Calculations on chalcopyrite copper aluminum disulfide with DFT-r2SCAN yield a cell volume per atom of 18 Å3/atom. Experimentally, it has a volume of 18.38 Å³/atom (diffraction). Calculations on TiCo4Pt intermetallic (space group F-43m, cubic) (-0.5% biaxial strain parallel to (111)) with SevenNet-l3i5 (machine-learned potential) yield a cell volume per atom of 12 Å3/atom.